SiGe (No. 156) (+3.6% uniaxial strain along [11-20]) was studied in PET-OMat-S (machine-learned potential), where its atomic volume equals 22.4 Å³ per atom.
Na<sub>3</sub>InF<sub>6</sub> (No. 225) (at 20 GPa) was studied in PBEsol, where its a equals 7.813 Å, its crystal density equals 4.148 g/cm³, its average nearest-neighbor distance equals 2.109 Å, its shortest In–X distance (X in the first shell) equals 1.964 Å, its first-shell In bond distance (max.) equals 1.964 Å and its volume strain ε<sub>V</sub> equals -21.25 %.
MgSnGe<sub>2</sub>Sb<sub>4</sub> (No. 8) (-3% uniaxial strain along [010]) was studied in r²SCAN, where its a equals 11.59 Å, its b-axis length equals 6.049 Å, its unit cell dimension c equals 8.188 Å, its crystal density equals 6.181 g/cm³, its average nearest-neighbor distance equals 2.866 Å and its shortest Mg–X distance (X in the first shell) equals 2.924 Å.
Pb2MnCdO4 (P4/mmm) was studied in PBE, where its net spin moment equals 0.00 μB per atom.
AgAlS<sub>2</sub> (No. 156) (+2% uniaxial strain along [1-100]) was studied in r²SCAN, where its atomic volume equals 18.5 Å³ per atom. In the lab, unstrained AgAlS2 (P3m1) shows a volume of 18.14 Å³/atom (diffraction).
CdSnO<sub>3</sub> (No. 155) was studied in PBE, where its atomic volume equals 13.5 Å³ per atom.
Within PBEsol, an isolated sheet of Sb<sub>2</sub>S<sub>3</sub> (+0.75% biaxial strain in its plane) is found to have an average nearest-neighbor distance of 2.503 Å, a thickness d from the bottommost to the topmost atom of 4.899 Å, a shortest Sb–X distance (X in the first shell) of 2.427 Å and a first-shell Sb bond distance (max.) of 2.895 Å.
Within GW (G₀W₀@PBE), ScGaN<sub>2</sub> (No. 166) (on the lattice of InGaN2) is found to have a theoretical minimum vertical band gap of 3.113 eV.
HfTiZr<sub>2</sub>O<sub>8</sub> (No. 111) (+1.5% uniaxial strain along [001]) was studied in r²SCAN (remark: doubtful), where its average electron effective mass equals 2.38 m_e.
Mo2As2O (R-3m) was studied in LAK, where its near-Fermi-level density of states (DOS, window half-width ≈ 0.2 eV) equals 0.693 states/eV per atom.
Within PBE, BaCaAl8 (C2/m) (remark: doubtful) is found to have a near-Fermi-level density of states (DOS, window half-width ≈ 0.2 eV) of 0.291 states/eV per atom.
Cd3Zn3S5Se (Cm) (-0.5% biaxial strain in the (001) plane) was studied in PBEsol, where its first-shell Se bond distance (max.) equals 2.587 Å and its perpendicular strain ε<sub>⊥</sub> along the (001) normal equals 0.489 %.
Within CHGNet 0.3.0 (machine-learned potential), Li2TaNbO6 (Pmm2) (+3.6% shear strain between [010] and [001]) is found to have a strain energy of 1.378 meV per atom and a stress in shear of 0.988 GPa.
TiSiC<sub>2</sub> (No. 160) (+3.6% uniaxial strain along [0001]) was studied in PBEsol, where its strain energy equals 14.88 meV per atom and its uniaxial stress σ (positive in tension) equals 11.53 GPa.
Within PBE, Ag<sub>2</sub>La<sub>2</sub>Si<sub>3</sub>O<sub>10</sub> (No. 139) (remark: doubtful: it includes the strain energy of another functional's geometry) is found to have a heat of formation of -2.35 eV/atom.
VN (P4/nmm) (at 8 GPa) was studied in vdW-DF-cx, where its atomic volume equals 8.4 Å³ per atom. Experiment gives VN (Fm-3m) at ambient pressure a volume of 8.79 Å³/atom (diffraction).
Within PBE, TlTe (I4/mcm) (+1% biaxial strain in the (100) plane) is found to have a unit cell dimension c of 6.262 Å, a crystal density of 7.970 g/cm³, an average nearest-neighbor distance of 3.290 Å, a shortest Tl–X distance (X in the first shell) of 3.501 Å, a first-shell Tl bond distance (max.) of 3.810 Å and a perpendicular strain ε<sub>⊥</sub> along the (100) normal of -0.927 %. As measured, unstrained TlTe (body-centred tetragonal, I4/mcm) has a = 12.95, c = 6.175 Å. As measured, unstrained TlTe (tetragonal, I4/mcm) has a density of 8.42 g/cm³.
Within PBE, SbTiO<sub>3</sub> (No. 99) is found to have a near-Fermi-level density of states (DOS, window half-width ≈ 0.2 eV) of 0.296 states/eV per atom, a spin polarisation near the Fermi level of 67.31 % and a largest local magnetic moment (spin contribution) of 0.793 Bohr magnetons.
Within vdW-DF2, W<sub>2</sub>Ti<sub>2</sub>SeTe<sub>7</sub> (No. 156) is found to have a near-Fermi-level density of states (DOS, window half-width ≈ 0.4 eV) of 0.400 states/eV per atom.
AgInBi2 (P-6m2) was studied in r²SCAN, where its crystal density equals 9.263 g/cm³, its average nearest-neighbor distance equals 2.994 Å, its a equals 4.613 Å, its unit cell dimension c equals 12.46 Å and its average distance from the Bi site to its 6 nearest neighbors equals 3.094 Å.
Within LDA, beta-Si3N4 (P63/m) (+1% uniaxial strain along [0001]) is found to have a strain energy of 1.624 meV per atom and a uniaxial stress σ (positive in tension) of 4.984 GPa.
Within optB88-vdW, antifluorite Rb2S (Fm-3m) (at 6 GPa) is found to have an atomic volume of 31.6 Å³ per atom. Experimentally, Rb2S (Fm-3m) at ambient pressure has a volume of 37.31 Å³/atom (diffraction).
Within PBE0@PBE, LiNbO<sub>3</sub> (No. 12) (+0.5% uniaxial strain along [010]) is found to have a theoretical band gap E<sub>g</sub> of 6.36 eV. In experiments on unstrained LiNbO3 (phase not stated), the band gap is 4.19 eV (6 K, indirect, optical absorption).
w-BN (No. 186) was studied in PET-OMAD-S+D3(BJ) (machine-learned potential), where its heat of formation equals -1.44 eV/atom. Measurements on it find a formation enthalpy of -263.2 kJ/mol (powder, 298.15 K, fluorine bomb calorimetry).